Computed values

PBE+D3(BJ) predicts that LuNbS6 in Pm, #6 has a volume per atom of 20 Å³/atom.
r²SCAN predicts that niobium at the zirconium position in HfZr2AlC4 in Pmmm, #47 (25% Nb substitution) has a DOS near E_F (about ±0.4 eV) of 0.271 states/eV per atom.
HSE06 gives the (1 1 0) surface of cubic Na3Bi (slab thickness = 10.8 Å) a computed band-gap energy of 0.2 eV. Experiment gives Na3Bi (6-layer polytype, P63/mmc) a band gap of 0.07 eV (film, 4 layers, 4.5 K, scanning tunnelling spectroscopy).
PBE predicts that Mg5Cd in C2/m, #12 has a DOS near E_F (about ±0.4 eV) of 0.382 states/eV per atom.
PBE predicts that Mn5Si3-type Mo5Si3 has a DOS near E_F (about ±0.4 eV) of 0.837 states/eV per atom.
PBEsol gives nitrogen at the oxygen position (next to 2 Ti) in Ba3ZrTi2O9 in Cmm2, #35 (1/18 substitution) a substitution energy of 5.1 eV.
PBEsol gives phosphorus at the selenium position (next to 3 Sn) in HfSn3Se8 in R-3m, #166 (1/16 substitution) a lattice constant a of 7.608 Å, a lattice parameter c of 18.50 Å, a doped-site bond distance d_avg, averaged over the 3 nearest neighbours of 2.583 Å and an atomic volume change ΔΩ/Ω_0 of -1.191 %.
PBE predicts that the (1 1 1) surface of bcc W (slab thickness = 3.6 Å) has a DOS near E_F (about ±0.2 eV) of 1.725 states/eV per atom.
PBE predicts that ordered Pt2Ge0.5Si0.5 in C2/m, #12 has a DOS near E_F (about ±0.4 eV) of 0.277 states/eV per atom.
r2SCAN+rVV10 gives ordered FeS0.5Se0.5 in P2_1/m, #11 (remark: doubtful) a DOS near E_F (about ±0.2 eV) of 0.600 states/eV per atom.
PET-OMAD-S (machine-learned potential) predicts that the (11-20) surface of MgZn3S3Se in R3m, #160 (slab thickness = 5.9 Å) has a surface energy per unit area of 0.5 J m-2.
r²SCAN gives chlorine at the oxygen position (next to 2 Ta and 1 W) in WTaO4 in P-42_1m, #113 (1/16 substitution) a substitution energy of 3.6 eV.
rVV10 gives a sheet of ordered GeS0.5Se0.5 in Pmc2_1, #26 (layer count 3) a computed band-gap energy of 1.1 eV. Experiment gives bulk GeS0.5Se0.5 (alloy, Pnma) a band gap of 1.38 eV (polarised absorption and photoreflectance).
PBEsol gives Cu3CdAl8 in Cmmm, #65 a DOS near E_F (about ±0.4 eV) of 0.278 states/eV per atom.
PBEsol predicts that germanium at the aluminum position in ordered Ga0.75Al0.25N in P3m1, #156 (1/4 substitution) has a lattice constant a of 3.181 Å, a lattice parameter c of 10.34 Å, a doped-site bond distance d_avg, averaged over the 4 nearest neighbours of 1.952 Å and an atomic volume change ΔΩ/Ω_0 of 1.631 %.
PBEsol gives the (11-20) surface of CuAlTe2 in R-3m (5.9 Å film) a surface energy per unit area of 0.6 J m-2.
PBEsol gives germanium at the silicon position in tetragonal WSi2 in I4/mmm, #139 (1/18 substitution) a DOS near E_F (about ±0.4 eV) of 0.133 states/eV per atom.
rev-vdW-DF2 predicts that oxygen at the nitrogen position in HfNbCN in R3m, #160 (14.3% O substitution) has a DOS near E_F (about ±0.4 eV) of 0.314 states/eV per atom.
PBEsol predicts that the (0 1 0) surface of HfSiO4 in Cmmm, #65 (slab thickness = 9.8 Å) has an ionization potential (IP) of 6.8 eV.
PBEsol predicts that the (11-20) surface of ZnGeN2 in P3m1 (8.0 Å film) has an electron affinity of 5.2 eV.
PET-OMat-S (machine-learned potential) gives La3Pb7 in Cmmm an E_form of -0.5 eV atom⁻¹.
PBE predicts that a (110) film of In (approx. thickness 10 Å, Ag instead of the outermost In) has a DOS near E_F (about ±0.2 eV) of 0.329 states/eV per atom.
PBE predicts that a neutral Sn vacancy in rutile SnO2 in P42/mnm (24-atom cell, O-rich) (remark: doubtful: it includes the strain energy of another functional's geometry) has an E_form of 6.8 eV.
PBE gives a neutral titanium vacancy in a sheet of ordered Hf0.5Ti0.5S2 (calculated in a cell of 36 atoms) a work function of 6.4 eV.
PBEsol gives Cd2Zn2SeS3 in Fmm2, #42 a mean separation ⟨d⟩ between selenium and its 4 closest neighbors of 2.527 Å.
PBE gives the (0 1 0) surface of ordered Si0.5Ge0.5 in Imm2, #44 (19.4 Å layer with hydrogen surface passivation) a computed band-gap energy of 0.4 eV. When Si0.5Ge0.5 (alloy, amorphous) is measured, the optical gap is 1.43 eV (film, hydrogenated a-Si,Ge:H, about 50 at.% Ge, magnetron sputtered, Tauc plot).
PBE predicts that the (0 0 1) surface of FeAs4 in C2/c, #15 (slab thickness = 14.8 Å) (remark: doubtful: it includes the strain energy of another functional's geometry) has a surface energy per unit area of 0.5 J m-2.
PBEsol gives the (0 0 1) surface of ordered Sn0.5Ge0.5O2 in I4_1/a, #88 (slab thickness = 8.0 Å) an electron affinity of 6.6 eV.
PBE gives MnP-type PdGe in Pnma, #62 (remark: doubtful: it includes the strain energy of another functional's geometry) an E_form of -0.4 eV atom⁻¹.
PBEsol predicts that a neutral silicon self-interstitial in ordered Ge0.25Si0.75 in C2/m, #12 (calculated in a cell of 32 atoms) has a computed HOMO-LUMO energy gap ΔE_HL of 0.000 eV.
PBE predicts that the (111) surface of Pd in Fm-3m (11.4 Å film) has a surface energy per unit area of 1.3 J m-2. In experiments on Pd (fcc, Fm-3m), the mean surface energy is 2.1 J/m².
PBE+D4 predicts that the (11-20) surface of Al5P2As3 in R3m (6.0 Å film) has an ionization potential (IP) of 5.4 eV.